{"compound": "AlSb", "lab value": "shear modulus 31.9 GPa, Young's modulus 83 GPa (polycrystal, 298 K)", "method": "r²SCAN+rVV10", "shear modulus [GPa]": 32, "Young's modulus [GPa]": 81}
{"compound": "N2TiW", "space_group": "P4/mmm", "method": "r²SCAN", "energy of formation [eV/atom]": -0.9}